* C$_8$H$_{10}$BrNO (space group No. 2): r²SCAN+D3(BJ)-ATM volume 9.6 Å³/atom [observed: volume = 10.09 Å³/atom (295 K, diffraction)]